DFT results

1. monoclinic Cd2SeTe (Cm), biaxially strained by -2% in the (001) plane: PET-OMAD-S (machine-learned potential) strain energy per atom 6.077 meV atom⁻¹, average in-plane stress (σ_xx + σ_yy)/2 (tensile > 0) -1.591 GPa
2. Cd4S2SeTe (Pm): PBEsol unit cell dimension a 7.011 angstrom, length of lattice vector b 4.287 angstrom, lattice constant c 7.413 angstrom, volumetric mass density 5.369 g/cm³, average distance from each atom to its closest neighbor 2.575 angstrom, conventional unit cell angle β 90.01 degrees
3. cubic Cu4OS (P-43m), +2% uniaxial deformation along [111], cell otherwise fixed: PBEsol average distance from each atom to its closest neighbor 1.892 angstrom, minimum distance from S to its nearest neighbors 2.111 angstrom, maximum distance from S to its first-shell neighbors 2.112 angstrom
4. rhombohedral InTe (indium(II) telluride) (R3m): PBE+D3(BJ) ΔE_f -0.27 eV/atom; vs measured: InTe (I4/mcm): formation enthalpy = -17.2 kcal/mol, or -0.373 eV/atom (298 K)
5. rhombohedral ScSbSeTe2 (R3m): optB88-vdW ΔE_f -0.85 eV/atom
6. cubic ReBa2LiO6 (Fm-3m), keeping the LiSr2ReO6 lattice: MACE-MPA-0 (machine-learned potential) longitudinal sound velocity v_l (polycrystalline) 5.394 km/s, isotropic aggregate V_S 2.792 km/s, Θ_D (elastic) 401.0 K
7. trigonal MoWN2 (P-3m1), -1.5% axial strain in the [1-100] direction: PBE average transverse strain 0.376 %
8. monoclinic GeSiS2Se2 (C2), +0.5% axial strain in the [001] direction: LDA (remark: without LO-TO splitting) highest phonon wavenumber at q = 0 (without LO–TO splitting) 516 1/cm
9. orthorhombic TiZrN2Cl2 (Pmm2): LDA ΔE_f -1.95 eV/atom
10. trigonal Nb2Ni2Mg2O9 (P-3c1): PBE+U largest single-site spin moment (m_max) 1.790 Bohr magnetons
11. monoclinic B6N5As (Cm): PBEsol bulk modulus K 296 GPa
12. trigonal BAl5N5P (P3m1): PET-OMAD-S (machine-learned potential) average volume per atom 10.8 Å^3/atom
13. trigonal Pb2BaS3 (P-3m1): PET-OMat-S (machine-learned potential) average volume per atom 29.2 Å^3/atom
14. Ge2PBr, sheet, +1.2% uniaxial strain along a shortest lattice vector: HSE06@PBE computed energy gap 1.57 eV
15. tetragonal MoWO6 (P4mm), biaxially strained by -0.5% in the (001) plane: PBE softest optical mode frequency at q = 0 (negative if unstable) -357.5 1/cm
16. monoclinic AsPN2Cl4 (Cm): PBE+D3(BJ) average volume per atom 23.8 Å^3/atom
17. Al3P2As (P3m1): PBE unit cell dimension a 3.945 angstrom, lattice constant c 9.665 angstrom, volumetric mass density 2.776 g/cm³, average distance from each atom to its closest neighbor 2.398 angstrom, minimum distance from As to its nearest neighbors 2.442 angstrom, maximum distance from As to its first-shell neighbors 2.475 angstrom
18. hexagonal Ga2SeS (P6_3mc), +2% axial strain in the [1-100] direction: PBE+D3(BJ) average transverse strain -0.432 %
19. zhangpeishanite (BaFCl), +0.5% axial strain in the [110] direction: PET-OMAD-S (machine-learned potential) strain energy per atom 0.079 meV atom⁻¹, stress along the uniaxial loading direction (positive for tension) 0.236 GPa
20. monoclinic NbScS4 (P2/m), biaxially strained by +2.25% in the (100) plane: rev-vdW-DF2 computed energy gap 0.00 eV
21. orthorhombic Pt3SnS4 (Pmmm): PBE average volume per atom 21.3 Å^3/atom
22. rhombohedral CoNiO2 (R-3m), biaxially strained by +0.75% in the (0001) plane: PBEsol average volume per atom 9.4 Å^3/atom
23. monoclinic HCrO2 (Pm), +1.2% axial strain in the [001] direction: PBEsol maximum distance from Cr to its first-shell neighbors 1.992 angstrom, average transverse strain -0.336 %
24. orthorhombic GaB3N3P (Pmm2), at a pressure of 2 GPa: rev-vdW-DF2 average volume per atom 11.1 Å^3/atom
25. monoclinic Nb3TaN4 (C2), C2 ordered phase, 44% dissimilar pairs: PET-OMat-S (machine-learned potential) average volume per atom 11.1 Å^3/atom
26. σ-AlTa2 (P4_2/mnm), +0.5% axial strain in the [110] direction: MACE-MPA-0 (machine-learned potential) average volume per atom 17.2 Å^3/atom
27. IrPt2NiSi4 (Pm), +3% biaxial strain in the (100) plane, other dimensions held: PET-OMat-S (machine-learned potential) strain energy per atom 29.86 meV atom⁻¹, average in-plane stress (σ_xx + σ_yy)/2 (tensile > 0) 10.16 GPa
28. cubic KTaO3 (potassium tantalum oxide) (Pm-3m), -4.5% axial strain in the [111] direction: PBE (remark: without LO-TO splitting) highest phonon wavenumber at q = 0 (without LO–TO splitting) 546 1/cm; vs measured: unstrained KTaO3 (Pm-3m): highest zone-centre phonon = 546 cm⁻¹ (single crystal, 300 K, hyper-Raman scattering)
29. CoNi2Si6 (P-3m1), -0.75% biaxial strain in the (0001) plane: PBE strain component in the direction normal to (0001) 0.428 %
30. Ga2NP (P-6m2): rev-vdW-DF2 average volume per atom 20.3 Å^3/atom
31. orthorhombic Sn2TiZr (Pmn2_1), -2.25% biaxial (010) strain at constant perpendicular cell length: r2SCAN (remark: doubtful) D(E) averaged from about 0.2 eV below to about 0.2 eV above E_F 0.335 states/eV per atom
32. cubic SnMg4N4 (P-43m): revPBE hole eff. mass (directional harmonic avg.) 2.411 m_e